Zr3GeO8 (space group I-42m), -1.6% biaxial strain in the (001) plane by HSE06@PBE -> calculated band gap 6.2 eV
TaCrC2 (space group P-6m2), at 10 GPa by RPBE+SOC -> calculated band gap 0.0 eV
zinc-blende gallium antimonide (space group F-43m), -0.8% uniaxial strain along [001] by DFT-PBEsol (remark: doubtful: the gap is so narrow that the bands may be crossed or inverted) -> calculated band gap 0.0 eV [measured: unstrained GaSb (F-43m): band gap 0.67 eV]
Mg<sub>2</sub>Cd<sub>3</sub>ZnTe<sub>6</sub> (space group C222), +1% uniaxial strain along [100], other dimensions held by HSE06@PBE -> calculated band gap 1.9 eV
Sr<sub>2</sub>SnS<sub>4</sub> (space group Ama2), -1.2% biaxial strain in the (010) plane by mBJ -> calculated band gap 3.5 eV
wurtzite beryllia (space group P6<sub>3</sub>mc), +3% uniaxial strain along [11-20], other dimensions held by GW (G0W0 from PBE) -> calculated band gap 10.0 eV [measured: unstrained BeO (P63mc): band gap 10.6 eV]
In<sub>2</sub>AlGaN<sub>4</sub> (space group P3m1) by PBE0@PBE -> calculated band gap 2.4 eV
GaAlN<sub>2</sub> (space group Pmc2<sub>1</sub>) by GLLB-SC -> calculated band gap 5.0 eV
monoclinic WO3 (space group P21/c), +1.6% uniaxial strain along [001] by HSE06@PBE (remark: doubtful: the cells may differ in a second way, such as a distortion that only some of them made, so their differences needn't come from the stated change) -> calculated band gap 2.7 eV [measured: unstrained WO3 (P21/c): band gap 2.75 eV]
LiCl (space group Pm-3m) by PBE0@PBE -> calculated band gap 6.3 eV [measured: LiCl (Fm-3m): band gap 9.5 eV (approximate, exciton absorption not clearly separated, optical absorption)]
Cr<sub>3</sub>Hf<sub>2</sub>ZrN<sub>6</sub> (space group Amm2), at 12 GPa by WC -> calculated band gap 0.0 eV
InGa<sub>2</sub>Al<sub>3</sub>N<sub>6</sub> (space group P3m1), -3% uniaxial strain along [0001] by PBE0@PBE -> calculated band gap 3.3 eV
SnPb3Ge4 (space group P-43m) by PBE+rVV10L -> calculated band gap 0.0 eV
In<sub>5</sub>PAs<sub>4</sub> (space group R3m) by hybrid DFT (HSE06) -> calculated band gap 0.5 eV
Sn<sub>2</sub>Si<sub>3</sub>Ge<sub>5</sub> (space group R3m), +6.75% shear strain between [010] and [001] by rVV10 -> calculated band gap 0.0 eV
ScInO<sub>3</sub> (space group R-3) by GW (G0W0 from PBE) -> calculated band gap 4.7 eV